First-principles data

## ordered Zn0.875Hg0.125Se0.875Te0.125 (P3m1), under uniaxial strain of -2% in the [0001] direction
r²SCAN results
atomic volume: 24.0 Å³/atom

## Au4AgIn (Cmmm)
HSE results
atomic volume: 18.2 Å³/atom

## SrCa3Pt2Pd (R-3m), R-3m ordering, 25% unlike pairs
GGA-PBEsol results
atomic volume: 24.3 Å³/atom

## ordered EuS0.5Te0.5 (P4/mmm)
GGA-PBEsol results
atomic volume: 28.2 Å³/atom

## C30H36Br2N2O4 (P-1), at a pressure of 1 GPa
r2SCAN+D4 results
remark: doubtful: the cell isn't fully relaxed
atomic volume: 8.6 Å³/atom
experiment: C30H36Br2N2O4 (P-1) at ambient pressure: volume 9.52 Å³/atom (153 K, diffraction)

## SiH4 (silane) (C2/c)
MACE-MPA-0+D3(BJ) (machine-learned potential) results
atomic volume: 11.4 Å³/atom

## WFe5 (P-62m)
EAM (force field) results
atomic volume: 12.0 Å³/atom

## Hf2PtSi2 (Immm)
GGA-PBEsol results
atomic volume: 16.2 Å³/atom

## Fe2AlGe (P4/mmm), P4/mmm order with 67% unlike pairs
PET-OMat-S (machine-learned potential) results
atomic volume: 11.7 Å³/atom

## CoCu4Al7 (Cmm2), at a pressure of 8 GPa
GGA-PBEsol results
atomic volume: 13.0 Å³/atom

## TaNiB (Cmcm), at a pressure of 8 GPa
HSE12s results
atomic volume: 10.6 Å³/atom

## HfTi3Bi2P2 (P3m1)
PET-MAD-S 1.6 (machine-learned potential) results
atomic volume: 19.3 Å³/atom

## TiCo4Al3 (I4/mmm)
r2SCAN+rVV10 results
atomic volume: 11.7 Å³/atom

## LiNbOsSn (F-43m)
optB88-vdW results
atomic volume: 16.2 Å³/atom

## In3Al2BP6 (P3m1)
MACE-MPA-0 (machine-learned potential) results
atomic volume: 22.2 Å³/atom

## AuVS2 (R-3m), at a pressure of 20 GPa
revTPSS results
atomic volume: 14.3 Å³/atom
experiment: AuVS2 (P63/mmc) at ambient pressure: volume 16.49 Å³/atom (diffraction)